First-principles data

| Formula | Space group | Case | Method | Remark | Result | measured |
|---|---|---|---|---|---|---|
| Bi₂O₂Se(100) | No. 139 | 3.9 Å slab | HSE | - | theoretical band gap 2.3 eV | - |
| MnPS3 | C2/m | sheet, 2 layers | rVV10 | not the ground state | electron affinity 5.4 eV | - |
| Ru | No. 63 | - | GGA-PBE | - | density of states within about 0.4 eV of the Fermi level 0.850 states/eV per atom; Drude plasma energy (mean over directions) 8.688 eV; resistivity times mean free path, ρλ (mean over directions) 4.630 10⁻¹⁶ Ω m² | Ru (P63/mmc): product of resistivity and mean free path 5.06 10⁻¹⁶ Ω m² (film, by Fuchs' model, Fuchs-Sondheimer fit of resistivity against thickness) |
| CdO(110) | No. 216 | 10.8 Å slab | RPBE | - | ionization energy 5.6 eV | - |
| InAs | - | (110) film, about 13 Å thick, with P for the outermost As | GGA-PBE | - | electron affinity 4.4 eV | - |
| TiInAs₂(112̄0) | No. 156 | 4.2 Å slab | GGA-PBE | - | work function 4.8 eV | - |
| MoPO₅ | No. 85 | - | r²SCAN | - | lattice constant a 6.207 Å; lattice constant c 4.233 Å; density 4.214 g/cm³; mean distance to the nearest neighbour 1.573 Å; mean distance from Mo to its nearest neighbour 1.685 Å | a = 6.204, c = 4.3 Å (tetragonal, single crystal, single-crystal x-ray diffraction), density 4.06 g/cm³ (single crystal, directly measured density) |
| Pt₃Se₄Te₂ | No. 156 | platinum-site bismuth (BiPt) (site 2 of 3), substitution level 1/12 | rev-vdW-DF2 | - | density of states within about 0.4 eV of the Fermi level 0.317 states/eV per atom | - |